First-principles data

According to HSE, a sheet of BiAsSe2Te has a computed band gap of 1.10 eV.

At the DFT-LDA level, Al₃PtRu₄Ti₂ [R3m] (-1.5% uniaxial strain along [0001]) shows a computed band gap of 0.00 eV.

According to GGA-PBEsol, Al3GaO6 [Cm] (-1.5% biaxial strain in the (010) plane) has a computed band gap of 4.02 eV. In experiments on Al3GaO6 (alloy, R-3c), the band gap is 7.88 eV (film, XPS energy-loss onset).

At the HSE06@PBE level, CuAu-ordered GaAlN₂ [P-4m2] shows a computed band gap of 4.18 eV.

According to HSE, ZnHgTe₂ [P6₃mc] has a computed band gap of 0.60 eV.

At the GGA-PBEsol level, Cu₂TaZr [P4mm] (at 2 GPa) shows a computed band gap of 0.00 eV.

According to HSE06@PBE, Ga₄CdZnO₈ [F-43m] (-3% biaxial strain in the (001) plane) has a computed band gap of 3.66 eV.

According to HSE06@PBE, AlInO₃ [R3c] (+1% uniaxial strain along [1-100]) has a computed band gap of 4.04 eV.

At the revTPSS level, PdAg2Cu3Sn2 [Pm] shows a computed band gap of 0.00 eV.

At the HSEsol level, ZnSiPAs [P3m1] shows a computed band gap of 0.31 eV.

At the GGA-PBEsol level, Ru₅W₄Ti [P4/mmm] (+2.4% biaxial strain in the (001) plane) shows a computed band gap of 0.00 eV.

At the GW (G0W0 from PBE) level, KRbBrI [P4/mmm] (+3.6% biaxial strain in the (001) plane) shows a computed band gap of 6.11 eV.

At the GGA-PBEsol level, Ni₃PtGeSi [P3m1] shows a computed band gap of 0.00 eV.

According to BLYP, a sheet of AgGaSSe has a computed band gap of 0.00 eV.

According to GGA-PBEsol, Ti2SiSn [P-6m2] has a computed band gap of 0.00 eV.

According to GGA-PBE, hafnium nitride (HfN) [P6₃/mmc] (+2.4% uniaxial strain along [0001]) has a computed band gap of 0.00 eV. Experimentally, unstrained HfN (Fm-3m) has a band gap of 0 eV (a metal, no gap).

According to WC, NbZrB₄ [P6/mmm] (on the lattice of TiNbB4) has a computed band gap of 0.00 eV.

According to GGA-PBE, SnGe₂S₃ [C2/m] (remark: doubtful: the gap is so narrow that the bands may be crossed or inverted) has a computed band gap of 0.04 eV.

At the GW (G0W0 from PBEsol) level, LiNbO3-type lithium tantalate (+2.4% biaxial strain in the (11-20) plane) shows a computed band gap of 5.32 eV. Experiment gives unstrained LiTaO3 (R3c) a band gap of 4.53 eV (powder, diffuse reflectance).

At the DFT-LDA level, Hf₂Cu₂RbCsN₄ [I-42m] (+1.5% biaxial strain in the (001) plane) (remark: doubtful: the gap is so narrow that the bands may be crossed or inverted) shows a computed band gap of 0.05 eV.

According to GGA-PBEsol, TaLa₂AsO₈ [Cm] (-3% biaxial strain in the (001) plane, other dimensions held) has a computed band gap of 2.55 eV.

According to GGA-PBE, AlTlAs₂ [P4/mmm] has a computed band gap of 0.00 eV.

At the HSE06@PBE level, Sn₃GeSi₂N₈ [Pm] (+2% uniaxial strain along [001]) shows a computed band gap of 2.16 eV.

According to DFT-LDA, Pb2ZrTiO6 [R3m] has a computed band gap of 2.56 eV.

At the GGA-PBEsol level, AlSc₅N₆ [C2/m] (+1.6% biaxial strain in the (001) plane) (remark: doubtful: the gap is so narrow that the bands may be crossed or inverted) shows a computed band gap of 0.09 eV.

According to HSE, Mo2S2SeTe [P3m1] (+2% uniaxial strain along [11-20], other dimensions held) has a computed band gap of 0.58 eV.

According to rev-vdW-DF2, BiSbSe₃ [R3m] has a computed band gap of 0.00 eV.

According to HSE06@PBE, ZnMg₃O₄ [Pm-3m] (+0.5% uniaxial strain along [110]) has a computed band gap of 3.97 eV.

According to HSE06@PBE, GaInN₂ [R-3m] (on the lattice of InAlN2) has a computed band gap of 1.76 eV. When In0.5Ga0.5N (alloy, wurtzite, P63mc) is measured, the band gap is 1.75 eV (film, 295 K, optical absorption).

According to HSE06@PBE, W2Mo2Se5Te3 [P3m1] (remark: doubtful: the k-points may have missed a band edge, or a crossing of bands) has a computed band gap of 0.73 eV.

At the HSE06@PBE level, MoW₃S₂Se₆ [Pm] (+1.5% uniaxial strain along [010]) shows a computed band gap of 1.23 eV.

According to HSE06@PBE, Li16Nb2N8O [R-3] (+0.8% biaxial strain in the (0001) plane) has a computed band gap of 4.52 eV.